| compound | space group | system | experiment | theory | remark | result |
|---|---|---|---|---|---|---|
| K2Au3 | Immm | +3.6% biaxial strain in the (001) plane | unstrained K2Au3 (Immm): volume = 27.04 Å³/atom (diffraction) | DFT-PBEsol | - | mean atomic volume 27 Å³/atom |
| V₃MnO₄F₄ | Ama2, orthorhombic | - | - | PBE+U | - | mean atomic volume 12 Å³/atom |
| Heusler MnRh₂Sn | Fm-3m, cubic | - | volume = 15.20 Å³/atom (diffraction) | PET-OMat-S (machine-learned potential) | - | mean atomic volume 16 Å³/atom |
| Ge₂SnTiO₆ | P4mm, tetragonal | - | - | PBE0 | - | calculated Eg 2.9 eV |
| In₂AlB₃N₆ | P-6, hexagonal | - | - | PBE+D3(BJ) | - | ρ 4.066 g/cm³; mean distance to the closest neighbouring atom 1.599 angstrom; cell parameter a 5.099 angstrom; c-axis lattice parameter 6.766 angstrom; average distance from the In site to its 3 nearest neighbors 2.060 angstrom |
| MoZrTi₂Si₄ | Pmmm, orthorhombic | - | - | DFT-PBEsol | - | ρ 5.470 g/cm³; mean distance to the closest neighbouring atom 2.572 angstrom; cell parameter a 3.572 angstrom; lattice constant b 4.454 angstrom; c-axis lattice parameter 7.541 angstrom; average distance from the Mo site to its 12 nearest neighbors 2.822 angstrom |
| Hf₂N₂S | P6₃/mmc, hexagonal | -3% biaxial strain in the (0001) plane | - | DFT-PBEsol | - | cell parameter a 3.450 angstrom; c-axis lattice parameter 12.93 angstrom; ρ 10.39 g/cm³; mean distance to the closest neighbouring atom 2.189 angstrom; shortest S–neighbor distance in the first coordination shell 2.743 angstrom; longest S–X distance (X = first-shell neighbor) 3.096 angstrom |
| alpha-tin monoxide | P4/nmm, tetragonal | +1.5% biaxial strain in the (001) plane | - | r2SCAN+rVV10 | - | min. optical phonon freq. at Γ (imag. as negative) 112.2 cm^-1 |
| Sn₂CSi | P3m1, trigonal | - | - | DFT-PBE | - | calculated Eg 0.0 eV |
| Zr2In3Al3 | P-4m2 | - | - | DFT-PBE | - | formation energy from the elements -0.3 eV atom⁻¹ |
| Ag2Sb2S3Te3 | Cm | - | - | MACE-MPA-0 (machine-learned potential) | without LO-TO splitting | highest Γ-point phonon frequency 311 cm^-1 |
| B₅N₃Sb₂ | R3m, rhombohedral | - | - | SCAN | - | average DOS within approximately ±0.2 eV of the Fermi level 0.163 states/eV per atom |
| cubic LaAlO3 | Pm-3m | - | LaAlO3 (perovskite, R-3c): band gap = 5.6 eV | BLYP | - | calculated minimum vertical band gap 3.809 eV |
| Sc2Si2O7 | P21/m | - | - | vdW-DF-cx | - | calculated Eg 4.6 eV |
| AlIn2N3 | P-3m1 | - | - | DFT-PBE | doubtful | mh* (harmonic average over directions) 0.692 m₀ |
| GeSi2O6 | C2 | +1.5% biaxial strain in the (100) plane, other dimensions held | - | rigid-ion Morse (force field) | - | strain energy 1.321 meV/atom; average of the two in-plane principal stresses (tension taken as positive) 0.987 GPa |
| rock-salt yttrium monoselenide | Fm-3m, cubic | +2.4% biaxial strain in the (001) plane, other dimensions held | - | MACE-MPA-0 (machine-learned potential) | - | strain energy 16.27 meV/atom; average of the two in-plane principal stresses (tension taken as positive) 4.172 GPa |
| SrMgO₂ | Pnma, orthorhombic | - | - | DFT-r2SCAN | - | calculated Eg 4.4 eV |
| SnSiO₄ | C2, monoclinic | -1.5% biaxial strain in the (100) plane | - | DFT-PBE | - | cell parameter a 5.341 angstrom; lattice constant b 9.287 angstrom; c-axis lattice parameter 8.867 angstrom; ρ 3.183 g/cm³; mean distance to the closest neighbouring atom 1.707 angstrom; shortest Si–neighbor distance in the first coordination shell 1.620 angstrom |
| SnGe₃Si₂N₈ | Imm2, orthorhombic | - | - | SCAN | doubtful | mh* (harmonic average over directions) 0.913 m₀ |
| Tl₃ClBr₂ | P-6m2, hexagonal | +2.4% biaxial strain in the (0001) plane | - | DFT-PBE | - | min. optical phonon freq. at Γ (imag. as negative) 15.11 cm^-1 |
| SrBiO2I | Cmcm | +0.5% biaxial strain in the (010) plane | unstrained SrBiO2I (Cmcm): volume = 22.80 Å³/atom (diffraction) | DFT-PBE | - | mean atomic volume 24 Å³/atom |
| In₄SbBi₃ | Pmma, orthorhombic | Pmma order with 50% unlike pairs | - | PBE+D3 | - | calculated Eg 0.0 eV |
| dhcp Pd | P63/mmc | started as P63/mmc | Pd (fcc, Fm-3m): bulk modulus = 181 GPa | EAM (force field) | - | bulk modulus 195 GPa |